Within r2SCAN, CrMn3Te4 (C2/m) is found to have a density of states at the Fermi level of 0.326 states/eV per atom, a degree of spin polarisation around E_F of -99.86 % and a highest spin moment of any atom of 4.295 Bohr magnetons.
Zn2CdMg3O6 (Cm, No. 8) (under uniaxial strain of +3% in the [010] direction, other dimensions fixed) was studied in PBEsol, where its calculated band gap E_g equals 1.3 eV.
AgK5S3 (P-62m, No. 189) (cell parameters taken from K5AgSe3) was studied in PBEsol, where its ⟨d_NN⟩ equals 2.909 Å and its avg. 1NN shell distance (S site) equals 2.509 Å.
ordered Ta0.5Nb0.5MoIr2Si2 (Pm, No. 6) (biaxial ε_∥ = -2.4%, (001) plane) was studied in PBEsol, where its net spin moment equals 0.0 μ_B/atom.
Ca3SbPO8 (R3m) was studied in PBEsol, where its volume per atom equals 13 Å³ per atom.
Within PBE+D3(BJ), SnMgO2 (Imma, No. 74) is found to have a formation enthalpy of -1.8 eV atom⁻¹.
Within PET-OMat-S (machine-learned potential), AgPtCu (P3m1) is found to have a formation enthalpy of 0.0 eV atom⁻¹.
Within EAM (force field), Mo6PtAl (Pm-3) (+2.25% uniaxial strain along [111]) is found to have a volume per atom of 16 Å³ per atom.
MoNb3Se8 (Pmm2, No. 25) (biaxial ε_∥ = +3%, (010) plane) was studied in PBE (remark: doubtful: it includes the strain energy of another functional's geometry), where its E_strain equals 11.58 meV per atom.
Within revPBE, ordered AgCl0.5Br0.5 (R-3m, No. 166) is found to have a calculated band gap E_g of 0.8 eV.
ordered W0.25Mo0.75N (P-3m1, No. 164) (under uniaxial strain of +1% in the [1-100] direction) was studied in LDA, where its volume per atom equals 10 Å³ per atom.
Ti2NbCo8Cu (Pmm2) (+2% biaxial strain in the (001) plane) was studied in MACE-MPA-0 (machine-learned potential), where its volume per atom equals 13 Å³ per atom.
Experimentally, SnSe (Fm-3m) has a volume of 27.27 Å³/atom (diffraction). Within rSCAN, rock-salt SnSe (Fm-3m) is found to have a volume per atom of 27 Å³ per atom.
Within vdW-DF-cx, Cu2GaScO4 (P-3m1) is found to have a volume per atom of 12 Å³ per atom.
CsCl-type cobalt monosilicide (Pm-3m, No. 221) (biaxial ε_∥ = +3.6%, (111) plane) was studied in LDA, where its net spin moment equals 0.3 μ_B/atom.
K2Zn3P2I2 (Ima2) was studied in PET-OMAD-S (machine-learned potential) (remark: doubtful), where its volume per atom equals 28 Å³ per atom.